According to MEAM (force field), D022 VPd$_3$ (-1% biaxial strain in the (001) plane) has a volume of 14.4 Å³ per atom. When unstrained VPd3 (I4/mmm) is measured, the volume is 14.34 Å³/atom (diffraction).
At the PBEsol+D3 level, Ga$_3$AlPAs$_3$ (space group #25) (+0.75% uniaxial strain along [010]) shows a volume of 22.2 Å³ per atom.
According to vdW-DF-cx, ScSbSe (space group #129) has a volume of 23.4 Å³ per atom.
According to DFT (PBEsol), CsKCd$_2$SPo$_2$ (space group #8) (+1.2% biaxial strain in the (001) plane) has a volume of 36.4 Å³ per atom.
According to r2SCAN+D3(BJ), RbLiSnCl$_6$ (space group #149) (at 3 GPa) has a volume of 25.4 Å³ per atom.
At the r2SCAN+SOC level, MAX-phase Hf$_2$SnN shows a volume of 16.6 Å³ per atom.
According to DFT-LDA, MgZnSi (space group #216) has a volume of 17.9 Å³ per atom.
According to DFT (PBEsol), Mg2YPt2 (space group I4/mmm) has a volume of 19.5 Å³ per atom.
At the DFT (PBEsol) level, Zr2As (space group I4/mmm) shows a volume of 19.1 Å³ per atom.
At the DFT (PBEsol) level, SnPbTe$_2$ (space group #166) shows a volume of 32.3 Å³ per atom.
According to PET-OMAD-S (machine-learned potential), VPdSi$_2$ (space group #123) has a volume of 13.1 Å³ per atom.
According to PBEsol+D3, AgInGeS4 (space group I-4) has a volume of 22.9 Å³ per atom.
At the vdW-DF-cx level, Ir$_2$ZnAl (space group #225) shows a volume of 13.5 Å³ per atom.
At the HSE12s level, Co2AlSi2 (space group P-3m1) (-0.75% biaxial strain in the (10-10) plane) shows a volume of 11.6 Å³ per atom.
According to r2SCAN meta-GGA, η-AuSn$_4$ (space group #68) (+0.8% uniaxial strain along [001]) has a volume of 25.6 Å³ per atom. When unstrained AuSn4 (Aea2) is measured, the volume is 24.84 Å³/atom (diffraction).
According to PET-OMat-S (machine-learned potential), GaGe$_2$Bi (space group #122) has a volume of 28.8 Å³ per atom.
At the r2SCAN+D3(BJ) level, HfTiSe4 (space group P2/m) (at 2 GPa) shows a volume of 22.3 Å³ per atom.
At the DFT (PBEsol) level, HfTaIn$_4$ (space group #123) (+2% biaxial strain in the (001) plane) shows a volume of 22.4 Å³ per atom.
According to rVV10, SrAg$_4$Sb$_2$ (space group #166) has a volume of 24.3 Å³ per atom. In experiments on it, the volume is 23.19 Å³/atom (295 K, diffraction).
According to HSE06 hybrid DFT, SnAs$_3$ (space group #25) has a volume of 22.4 Å³ per atom.
At the r2SCAN meta-GGA level, TiPtZn (space group #63) shows a volume of 15.3 Å³ per atom.
At the HSE06 hybrid DFT level, MgFe$_2$O$_3$ (space group #71) (remark: doubtful: this method may have relaxed the cell to another structure than the given one) shows a volume of 9.8 Å³ per atom.
According to r2SCAN+D3(BJ), GaBAs$_2$ (space group #160) (at 5 GPa) has a volume of 17.1 Å³ per atom.
At the GFN1-xTB (tight binding) level, PbSi$_4$C$_5$ (space group #44) shows a volume of 12.2 Å³ per atom.